Simulation summary

- orthorhombic LuY2N3 (space group Immm, No. 71): MACE-MPA-0 (machine-learned potential) bulk modulus K 158 GPa
- MgAl2ZrO6 (space group P4/mmm): SCAN bulk modulus K 221 GPa
- cubic palladium (Pd) (space group Fm-3m, No. 225): DFT (PBEsol) bulk modulus K 205 GPa; vs lab value: bulk modulus 180.8 GPa (fcc)
- face-centered cubic rhodium: DFT (PBEsol) (remark: doubtful) bulk modulus K 291 GPa; vs lab value: bulk modulus 270.4 GPa (measurement temperature between 1 and 300 K)
- Ba2ZrSnO6 (space group P4/mmm): DFT (PBE) bulk modulus K 144 GPa
- tetragonal Sn4ZnTe5 (space group I4/mmm, No. 139): PET-OMAD-S (machine-learned potential) bulk modulus K 45 GPa
- monoclinic Y2GeSnO7 (space group Cm, No. 8): DFT (PBE) bulk modulus K 101 GPa
- hexagonal Co2AgAl (space group P-6m2, No. 187): SevenNet-0 (machine-learned potential) bulk modulus K 117 GPa
- zinc-blende indium phosphide: DFT (PBEsol) bulk modulus K 68 GPa; vs lab value: bulk modulus 72.47 GPa
- orthorhombic Ba3HfSn2O9 (space group Cmmm, No. 65): MACE-MPA-0 (machine-learned potential) bulk modulus K 139 GPa
- rutile tin dioxide (space group P42/mnm, No. 136): PET-MAD-S 1.6 (machine-learned potential) bulk modulus K 201 GPa; vs lab value: bulk modulus 218 GPa (rutile, K' fixed at 7)
- ScGaAl2N4 (space group P3m1): PET-OMat-S (machine-learned potential) bulk modulus K 164 GPa
- rhombohedral Pb2CGe (space group R3m, No. 160): PET-OMAD-S (machine-learned potential) bulk modulus K 51 GPa
- Ga3PAs2 (space group Imm2): DFT (PBEsol) bulk modulus K 74 GPa
- orthorhombic Fe5Ni (space group Cmmm, No. 65): PET-OMat-S (machine-learned potential) bulk modulus K 146 GPa
- Hg2Mg2S3Se (space group P3m1): DFT (PBEsol) bulk modulus K 55 GPa
- cubic iron (Fe) (space group Fm-3m, No. 225): DFT (PBEsol) bulk modulus K 300 GPa; vs lab value: Fe (Im-3m): bulk modulus 165 GPa
- Sc2SiO5 (space group Cmc21): MACE-MPA-0 (machine-learned potential) bulk modulus K 166 GPa
- L12 NiPt3 (space group Pm-3m): PET-OMat-S (machine-learned potential) (remark: not the ground state) bulk modulus K 224 GPa
- layered hexagonal scandium nitride, starting from the wurtzite structure: MACE-MPA-0 (machine-learned potential) bulk modulus K 168 GPa; vs lab value: ScN (Fm-3m): bulk modulus 221 GPa (powder, synchrotron XRD in a diamond anvil cell to 53.9 GPa)
- t-selenium: DFT (PBEsol) (remark: doubtful: it relaxed to a cell whose proportions differ from the given one's by over 8%) bulk modulus K 29 GPa; vs lab value: bulk modulus 8.3 GPa (298 K)
- rhombohedral ordered AlAs0.5Sb0.5 (space group R3m, No. 160): PET-MAD-S 1.6 (machine-learned potential) bulk modulus K 58 GPa
- trigonal HfNbCN (space group P3m1, No. 156): PET-OMat-S (machine-learned potential) bulk modulus K 246 GPa
- 2H-silicon carbide, starting from the wurtzite structure: DFT (PBEsol) bulk modulus K 224 GPa; vs lab value: SiC (β, F-43m): bulk modulus 220 GPa